GFN1-xTB (tight binding) run on orthorhombic AlB3N3As (Imm2) (remark: doubtful: it relaxed to a cell whose proportions differ from the given one's by over 8%) finished: volume = 10.8 Å³/atom
GGA-PBE run on BaAl2HfO6 (P4/mmm), at 6 GPa finished: volume = 10.3 Å³/atom
PBE+D3(BJ) run on In2AlAs3 (I-4m2) finished: computed band gap = 0.25 eV
bond-order (force field) run on trigonal ZnCdTe2 (P3m1), under biaxial strain of +1.5% in the (0001) plane finished: energy relative to the unstrained cell = 3.951 meV/atom, mean in-plane stress, positive in tension = 1.304 GPa
r²SCAN run on cubic perovskite barium metatitanate finished: volume = 12.9 Å³/atom [measured: volume 12.87 Å³/atom (diffraction)]
GGA-PBE run on orthorhombic AlGaLuN3 (Imm2) finished: lattice constant a = 3.075 Å, lattice constant b = 4.541 Å, lattice constant c = 9.203 Å, density = 8.107 g/cm³, mean distance to the nearest neighbour = 2.096 Å
rev-vdW-DF2 run on rhombohedral Ge2C3 (R3m), lattice fixed to that of Si2C3 (remark: doubtful: the k-mesh, or the interpolation on it, may be too coarse) finished: density of states within about 0.2 eV of the Fermi level = 0.174 states/eV per atom
r²SCAN run on orthorhombic VCdAgO4 (Pnma) finished: magnetic moment = 0.00 μB/atom
r²SCAN run on hexagonal HfSiO4 (hafnium(IV) silicate) (P-6m2) (remark: doubtful) finished: hole mass (harmonic mean over directions) = 2.096 m_e
PBE0 run on hexagonal PbS (lead monosulfide) (P6_3/mmc) finished: computed smallest direct gap = 2.738 eV [measured: PbS (rocksalt, Fm-3m): smallest direct gap 0.41 eV (300 K)]
PBEsol0 run on monoclinic Ge4SSe3 (Pm), [100] axis strained uniaxially by +2% finished: computed band gap = 2.05 eV [measured: GeS0.25Se0.75 (alloy, Pnma): band gap 1.27 eV (nanostructure, diffuse reflectance)]
HSE run on monoclinic In3As2Sb (Cm) (remark: doubtful: the step to a band edge, which was taken from another method's bands, may not hold here) finished: computed band gap = 0.00 eV
MACE-MPA-0+D3(BJ) (machine-learned potential) run on orthorhombic Pb2ZrTiO6 (lead zirconate titanate 50/50) (Pmm2), sheared by +1.5% between the [001] and [100] axes finished: energy relative to the unstrained cell = -0.286 meV/atom, shear stress = -0.014 GPa
RPBE run on ScGa2BP4 (Pm), at 8 GPa finished: hole mass (harmonic mean over directions) = 0.590 m_e
PBE+D3(BJ) run on trigonal W2SeTe3 (P-3m1), P-3m1 ordering, 20% unlike pairs finished: energy relative to the P3m1 order with 20% unlike pairs = 1.205 meV/atom, shear modulus (Hill average) = 42.69 GPa, Young's modulus (Hill average) = 100.2 GPa, highest zone-centre vibration of the computed cell = 274.9 cm⁻¹, Poisson's ratio (Hill average) = 0.174
r2SCAN+D3(BJ) run on orthorhombic Mo2SSe3 (Imm2) finished: electron effective mass = 0.65 m_e
r²SCAN run on Pt2TiS2Se4, 2D sheet finished: lattice constant a = 3.606 Å, lattice constant b = 18.26 Å, mean distance to the nearest neighbour = 2.441 Å, height between the outermost atoms = 3.137 Å, shortest distance from Se to its first shell of neighbours = 2.471 Å, longest distance from Se to its first shell of neighbours = 2.656 Å
r²SCAN run on tetragonal Nb2ZrPb3O9 (P4mm), [001] axis strained uniaxially by +1.6% finished: volume = 14.0 Å³/atom
GGA-PBE run on Sn2Si4C5Ge (P3m1), +3% biaxial strain in the (0001) plane, other dimensions held finished: density of states within about 0.4 eV of the Fermi level = 0.090 states/eV per atom, energy relative to the unstrained cell = 23.49 meV/atom, mean in-plane stress, positive in tension = 8.801 GPa
PBE+U run on monoclinic Ti4Mn2O9F2 (C2/m) finished: volume = 12.5 Å³/atom
GGA-PBEsol run on tetragonal PbCuLiN2 (P-4m2), under 8 GPa pressure finished: change in volume = -6.639 %
SCAN run on tetragonal Pd2BaPAs (P4mm) finished: volume = 21.5 Å³/atom
DFT-LDA run on CdI2-type vanadium(IV) telluride, [0001] axis strained uniaxially by +1% finished: magnetic moment = 0.19 μB/atom
PET-OMAD-S (machine-learned potential) run on cubic MoCaO3, under 6 GPa pressure finished: lowest optical phonon at the zone centre (negative if imaginary) = -65.86 cm⁻¹
r²SCAN run on CoPtAgAl (F-43m), on the lattice of RuPtAgAl finished: magnetic moment = 0.43 μB/atom
r²SCAN run on CdTiO3 (R3c), on the lattice of CdZrO3 finished: computed band gap = 2.94 eV [measured: unstrained CdTiO3 (Pnma): band gap 2.8 eV (powder, diffuse reflectance)]
GGA-PBE run on cubic BAs (F-43m) finished: lattice constant a = 4.813 Å, density = 5.107 g/cm³, mean distance to the nearest neighbour = 2.084 Å, shortest distance from B to another atom = 2.084 Å [measured: a = 4.777 Å (cubic, 298 K), density 5.22 g/cm³ (zincblende, 300 K)]
DFT-LDA run on trigonal Sn2CuAu (P-3m1), [0001] axis strained uniaxially by -1.5% finished: volume = 19.7 Å³/atom
DFT-LDA run on orthorhombic AlGa2As3 (Imm2) (remark: doubtful: it includes the strain energy of another functional's geometry) finished: formation energy = -0.35 eV/atom
GGA-PBE run on orthorhombic Ni2PtMn (Pmm2), under biaxial strain of -0.8% in the (010) plane finished: density of states within about 0.2 eV of the Fermi level = 0.881 states/eV per atom, spin polarisation near the Fermi level = 2.90 %, largest spin moment on one atom = 3.404 μB, energy relative to the unstrained cell = 1.218 meV/atom, mean in-plane stress, positive in tension = -2.042 GPa
PET-OMat-S (machine-learned potential) run on hexagonal Ag3Hf (P6_3/mmc) finished: volume = 18.9 Å³/atom
r²SCAN run on rhombohedral ScInZn3O6 (R3m), ε = +3% along [11-20], all other strain components zero finished: electron effective mass = 0.31 m_e